Simulation summary

With DFT (r2SCAN), we obtain for monoclinic In4Al2N4AsP (#8) (ε_[010] = +2%, uniaxial) an energy relative to the unstrained cell of 2.914 meV/atom and a uniaxial stress, positive in tension of 2.780 GPa.

Calculations on monoclinic La2ScAlO6 (#14) with DFT (PBEsol) yield a shear modulus (Hill average) of 92.97 GPa and a Young's modulus (Hill average) of 237.1 GPa.

With DFT (r2SCAN), we obtain for rhombohedral PbSc2B2O7 (#155) a density of 3.541 g/cm³, a mean distance to the nearest neighbour of 1.608 Å, a lattice constant a of 5.173 Å, a lattice constant c of 26.15 Å and a mean distance from the Pb site to its 6 nearest neighbours of 2.589 Å.

With PBE+U, we obtain for tetragonal NaMnSbO4 (#95) a largest spin moment on one atom of 4.600 μB.

Calculations on ScMn5Fe2O12 (C2/m) with DFT (r2SCAN) yield a largest spin moment on one atom of 4.500 μB.

With PET-OMAD-S (machine-learned potential), we obtain for cubic TiS2 (Fd-3m) a volume of 18.5 Å³/atom. In the lab, TiS2 (C2/m) shows a volume of 39.12 Å³/atom (diffraction).

Calculations on trigonal ordered Sn0.75Si0.25 (#156) (ε_[0001] = -2.25%, uniaxial) with GFN1-xTB (tight binding) yield a volume of 30.4 Å³/atom.

With DFT (PBEsol), we obtain for cubic LiRhAl2 (#225) a volume of 13.4 Å³/atom. As measured, LiRhAl2 (Fm-3m) has a volume of 13.35 Å³/atom (diffraction).

Calculations on a sheet of Ge2MoCrTe6 with DFT-LDA yield a largest spin moment on one atom of 2.912 μB.

Calculations on wurtzite CdTe (P63mc) with DFT (r2SCAN) yield a calculated band gap of 1.11 eV. As measured, CdTe (P63mc) has a band gap of 1.47 eV (film, UV-Vis absorption).

With LDA+U, we obtain for LuIn3 (Pm-3m) a calculated band gap of 0.00 eV. As measured, LuIn3 (Pm-3m) has a band gap of 0 eV (AuCu3 type, a metal, no gap).

With PET-OMat-S (machine-learned potential), we obtain for tetragonal SnBi2Se4 (#119) a lowest optical phonon at the zone centre (negative if imaginary) of -79.03 cm⁻¹.

Calculations on tetragonal NaAgF2 (#123) with DFT (PBEsol) yield a formation energy of -1.77 eV/atom.

With PET-OMat-S (machine-learned potential), we obtain for monoclinic ZrTi5N6 (#12) a bulk modulus of 259 GPa.

With PBE+D3(BJ), we obtain for LiLaPCl (R3m) a calculated band gap of 2.01 eV.

Calculations on tetragonal Mg2HfSnO6 (#123) with HSE06@PBE yield a calculated smallest direct gap of 2.733 eV.

Calculations on rhombohedral ordered Sc0.6Al0.4N (#166) (ε_biax = +1.2% in the (0001) plane) with DFT (PBE) yield a calculated smallest direct gap of 1.616 eV.

Calculations on an isolated sheet of SnI2 with DFT-LDA yield an ionization energy of 6.25 eV.

Calculations on orthorhombic In2Al2N3P (#25) with DFT (PBE) (remark: doubtful: it includes the strain energy of another functional's geometry) yield a formation energy of -0.39 eV/atom.

Calculations on orthorhombic GaB3N2P2 (#25) with PBE+D3(BJ) yield a lowest optical phonon at the zone centre (negative if imaginary) of -144.9 cm⁻¹.

With WC, we obtain for tetragonal Sr2TiRuO6 (#127) (ε_biax = -1% in the (001) plane) a net magnetic moment of 0.12 μB/atom.

With DFT (PBEsol), we obtain for monoclinic ordered In0.5Ga0.5As (#6) a lattice constant a of 9.900 Å, a lattice constant b of 4.138 Å, a lattice constant c of 9.924 Å, a density of 5.470 g/cm³, a mean distance to the nearest neighbour of 2.507 Å and a β of the conventional cell of 92.82 °.

Calculations on tetragonal ordered Sn0.125Si0.875 (#115) (in the GeSi7 lattice) with DFT-LDA (remark: doubtful: the gap is so narrow that the bands may be crossed or inverted) yield a calculated smallest direct gap of 0.141 eV.

Calculations on an isolated sheet of PdTaNbS6 (isotropic in-plane strain of +1%) with DFT (PBEsol) yield a density of states within about 0.2 eV of the Fermi level of 0.167 states/eV per atom, an energy relative to the unstrained cell of 1.975 meV/atom and a mean in-plane stress, positive in tension of 1.086 N/m.